DFT results

## Z phase (NbCrN), Bi incorporated on the Nb sublattice (Bi_Nb), 12.5% Bi
rSCAN results
density of electronic states g(E) within roughly 0.4 eV on either side of the Fermi level: 0.412 states/eV per atom

## Fe, (111)-cut slab, about 7 Å thick, with Ni for the outermost Fe
LDA (VWN) results
density of electronic states g(E) within roughly 0.2 eV on either side of the Fermi level: 1.313 states/eV per atom
electron spin polarization in an energy window around EF: -13.92 %
maximum spin magnetic moment on a single atom: 2.548 μB

## rhombohedral BN
LDA results
cell volume per atom: 9 A^3/atom
measured: BN (F-43m): volume = 5.91 Å³/atom (diffraction)

## AlBN2 (Pmc21), Zn substituting for B, 1 in 16
r²SCAN results
substitutional energy: 3.6 eV

## PdNiAgIn2 (No. 156), (11-20) face, 6.5 Å film
PBEsol results
work function: 4.4 eV

## LiCuAg6O4 (C2), Cl substituting for O, 1 in 8
MACE-MPA-0+D3(BJ) (machine-learned potential) results
substitutional energy: 1.0 eV

## Ba2LaTaO6 (Pm), neutral Ta interstitial, 30-atom cell
PBEsol results
net magnetic moment of the simulation cell (spin only): 1 μB
maximum spin magnetic moment on a single atom: 0.186 μB

## La2ScInO6 (P21/c), (010) surface, 11.7 Å film
B3LYP results
CBM depth below vacuum: 2.2 eV

## AsSbSe2Te (No. 160), ultrathin sheet, 2 layers
PBE+D3(BJ) results
energy of cleavage: 0.5 J m⁻²

## WReMoS3Se3, ultrathin sheet
PBE results
remark: doubtful
work function: 4.2 eV

## Al2O3 (R-3), (11-20) surface, 4.8 Å film
PBE results
CBM depth below vacuum: 3.4 eV
measured: Al2O3 (amorphous): electron affinity = 3 eV

## BPS4 (No. 23), Ge incorporated on the P sublattice (Ge_P), under +2.4% of biaxial strain in the (001) plane, 25% Ge
r2SCAN+D3(BJ) results
calculated largest energy gap near the Fermi level: 2.272 eV
calculated E_gap (HOMO-LUMO): 0.000 eV
measured: undoped BPS4 (alloy, Ibam): band gap = 3.3 eV (UV-vis-NIR spectroscopy)